Calculations on rock-salt NbC (space group Fm-3m) with PET-OMat-S (machine-learned potential) yield a volume of 11.4 Å3/atom. Measurements on it find a volume of 11.16 Å³/atom (diffraction).
Calculations on LiBiO2 (space group P63/mmc) with PBE yield a volume of 17.3 Å3/atom. Experiment gives LiBiO2 (Ibam) a volume of 14.51 Å³/atom (diffraction).
With PBEsol, we obtain for RuPdNi2Ge4 (space group Pm) a volume of 14.2 Å3/atom.
With SevenNet-0 (machine-learned potential), we obtain for Hf2ZrTiO8 (space group Cm) (-2% biaxial strain in the (010) plane) a volume of 13.5 Å3/atom.
Calculations on ScB4N5 (space group R3m) with GFN1-xTB (tight binding) yield a calculated band gap of 0.42 eV.
With GFN1-xTB (tight binding), we obtain for a two-dimensional (2D) nanosheet of MoSe2 (+2.4% uniaxial strain in its plane, at right angles to a shortest lattice vector) (remark: doubtful) a hole eff. mass (directional harmonic avg.) of 1.849 m₀.
Calculations on CuCd4P3 (space group P-6m2) (at 1 GPa) with PBEsol yield a DOS within ~0.2 eV of EF of 0.294 states/eV per atom.
Calculations on Li2AsBiO6 (space group R3) with PBEsol yield a calculated minimum direct band gap of 1.779 eV.
With r2SCAN, we obtain for Hf2TiMoSi4 (space group Pmmm) (at 4 GPa) a volume of 15.4 Å3/atom.
With PBEsol, we obtain for Cd2HgCl6 (space group Immm) (remark: doubtful) a hole eff. mass (directional harmonic avg.) of 1.173 m₀.
With AM05, we obtain for HfTiO4 (space group Pmmn) (remark: doubtful: it includes the strain energy of another functional's geometry) a heat of formation of -3.27 eV atom⁻¹. Experimentally, HfTiO4 (orthorhombic alpha-PbO2 type, disordered, Pbcn) has a formation enthalpy of -2034 kJ/mol (powder, 298 K, oxide-melt solution calorimetry with tabulated oxide enthalpies).
With PBE, we obtain for KCl (space group Fm-3m) (on the lattice of RbCl) an average electronic part of the relative permittivity of 2.151, a polarization-averaged long-wavelength refractive index of 1.467 and an extraordinary minus ordinary refractive index of 0.000. Experimentally, unstrained KCl (NaCl type, Fm-3m) has an electronic permittivity of 2.1 (infrared reflectivity oscillator fit). Experimentally, unstrained KCl (sylvite) has a refractive index of 1.49 (at 589 nm, mineral).
Calculations on PbHfO2S (space group P4/mmm) (at 10 GPa) with HSE06@PBE yield a calculated band gap of 1.81 eV.
Calculations on PtNiCu2Al4 (space group Pmmm) with r2SCAN yield a DOS within ~0.2 eV of EF of 0.225 states/eV per atom.
With PBE, we obtain for Mg2CdZnO4 (space group P4/mmm) (remark: doubtful: the gap is so narrow that the bands may be crossed or inverted) a calculated minimum direct band gap of 1.951 eV.
With r2SCAN, we obtain for TaVCSn (space group Pmm2) (at 10 GPa) a DOS within ~0.2 eV of EF of 0.469 states/eV per atom and an average band velocity magnitude at EF of 3.590 10⁵ m/s.